First-principles data

## ZrPt (space group Cmcm)
MS2 results
a: 3.410 Å
b-axis lattice constant: 10.326 Å
unit cell dimension c: 4.277 Å

## hP12-tungsten diboride
HSE06+D3 results
a: 2.976 Å
unit cell dimension c: 13.786 Å
experiment: a = 2.981 Å (powder, 300 K, X-ray diffraction)

## AlV4S8 (space group F-43m)
vdW-DF-cx results
a: 9.539 Å
experiment: a = 9.656 Å (X-ray powder diffraction)

## zinc-blende cadmium(II) selenide (space group No. 216)
SCAN results
a: 6.114 Å
experiment: a = 6.05 Å (β (cubic))

## MgCr2O4 (space group Fd-3m)
BLYP results
a: 8.460 Å
experiment: a = 8.333 Å (picrochromite, spinel, 299 K, X-ray diffraction)

## ZnWO4 (space group P2/c)
RPBE results
remark: it relaxed far from the starting structure
a: 4.920 Å
b-axis lattice constant: 7.512 Å
unit cell dimension c: 4.860 Å
unit cell parameter beta: 95.91 deg
experiment: a = 4.699, b = 5.729, c = 4.937 Å (single crystal, 293 K, single-crystal X-ray diffraction, on the paper's own axes)

## LiSrAl3N4 (strontium lithium aluminum nitride) (space group No. 2)
r²SCAN results
a: 5.838 Å
b-axis lattice constant: 7.473 Å
unit cell dimension c: 9.917 Å
α: 83.63 deg
unit cell parameter beta: 76.83 deg
γ: 79.59 deg

## XA-type Fe2CoSi
HSE06+D3 results
a: 5.546 Å
experiment: a = 5.64 Å (polycrystal, 295 K, powder X-ray diffraction)

## Sr(OH)2 (space group Pnma)
vdW-DF-cx results
a: 9.801 Å
b-axis lattice constant: 3.892 Å
unit cell dimension c: 5.994 Å

## sursassite Mn2Al3Si3O11(OH)3
HSE06 results
a: 8.664 Å
b-axis lattice constant: 5.753 Å
unit cell dimension c: 9.690 Å
unit cell parameter beta: 109.32 deg

## orthorhombic strontium metaplumbate (space group No. 62)
rev-vdW-DF2 results
a: 6.073 Å
b-axis lattice constant: 8.400 Å
unit cell dimension c: 5.904 Å
experiment: a = 5.951 Å (powder X-ray diffraction, on the paper's own axes)

## rock-salt SrO (space group Fm-3m)
optB86b-vdW results
a: 5.154 Å
experiment: a = 5.16 Å (rocksalt, 298 K)

## filled skutterudite CeRu4P12
optB88-vdW results
a: 8.122 Å
experiment: a = 8.038 Å (filled skutterudite)

## alpha-trilithium nitride
HSE06+D3 results
a: 3.509 Å
unit cell dimension c: 3.741 Å
experiment: a = 3.665, c = 3.89 Å (Li3N type, hP4)

## SrGa2S4 (strontium gallium sulfide) (space group No. 70)
revPBE results
a: 12.469 Å
b-axis lattice constant: 20.984 Å
unit cell dimension c: 21.594 Å
experiment: a = 12.222, b = 20.501, c = 20.843 Å (orthorhombic layered, single crystal, 293 K, Fddd setting, single-crystal XRD, on the paper's own axes)

## MoBr3 (space group Pmmn)
HSE06 results
a: 6.251 Å
b-axis lattice constant: 12.880 Å
unit cell dimension c: 7.431 Å
experiment: a = 6.077, b = 11.442, c = 6.605 Å (298 K, diffraction, on the paper's own axes)

## 2-manganese tetraphosphide
vdW-DF-cx results
a: 5.085 Å
b-axis lattice constant: 5.795 Å
unit cell dimension c: 5.831 Å
α: 107.34 deg
unit cell parameter beta: 115.94 deg
γ: 93.96 deg
experiment: a = 5.861, b = 5.104, c = 5.836 Å (diffraction, on the paper's own axes)

## chalcopyrite silver gallium disulfide
LAK results
a: 5.891 Å
unit cell dimension c: 10.463 Å
experiment: a = 5.755 Å

## NaCl-type strontium monotelluride
r2SCAN+D3 results
a: 6.662 Å
experiment: a = 6.66 Å (NaCl type, 298 K)

## tetragonal tungsten silicide
OFR2 results
a: 3.207 Å
unit cell dimension c: 7.798 Å
experiment: a = 3.213, c = 7.887 Å (C11b)

## zinc-blende GaAs (space group F-43m)
HSE06+D3 results
a: 5.611 Å
experiment: a = 5.65 Å (unstrained)

## CsGdHgSe3 (space group No. 63)
HSE06 results
a: 4.324 Å
b-axis lattice constant: 16.205 Å
unit cell dimension c: 11.217 Å
experiment: a = 4.276, b = 15.877, c = 11.114 Å (153 K, diffraction, on the paper's own axes)

## Mg48Si34O85(OH)62 (space group No. 6)
B3LYP results
a: 7.412 Å
b-axis lattice constant: 9.292 Å
unit cell dimension c: 43.694 Å
unit cell parameter beta: 91.28 deg

## A15 Nb3Au
rev-vdW-DF2 results
a: 5.208 Å
experiment: a = 5.215 Å (diffraction)